{"compound": "K2CuSe2", "space_group": "Pmm2", "system": "no spin", "method": "DFT (r2SCAN)", "volumetric mass density [g cm⁻³]": 3.50, "cohesive energy [eV per atom]": 3.02}
{"compound": "C40 tantalum disilicide", "space_group": "P6₂22, No. 180", "method": "DFT (r2SCAN)", "V/N [Å3/atom]": 14.4, "observed": "volume = 14.47 Å³/atom (diffraction)"}
{"compound": "YRe₂", "space_group": "Fd3̄m, No. 227", "method": "DFT (r2SCAN)", "V/N [Å3/atom]": 18.6}
{"compound": "silicon carbide", "space_group": "R3m, No. 160", "method": "DFT (PBE)", "V/N [Å3/atom]": 10.6, "observed": "SiC (P3m1): volume = 10.33 Å³/atom (diffraction)"}
{"compound": "Tl2BeGeTe4", "space_group": "I-42m", "method": "r²SCAN+rVV10", "ΔHf [eV per atom]": -0.28}
{"compound": "Cs4CrP2I2", "space_group": "P2/m", "method": "r²SCAN+rVV10", "volumetric mass density [g cm⁻³]": 4.00, "energy relative to competing phases [meV/atom]": 109, "cohesive energy [eV per atom]": 2.86}
{"compound": "GdTe2", "space_group": "P4/nmm", "method": "DFT (r2SCAN)", "V/N [Å3/atom]": 29.8}
{"compound": "Rb₂MnPtF₆", "space_group": "I4/mmm, No. 139", "method": "DFT (r2SCAN)", "ΔHf [eV per atom]": -2.45}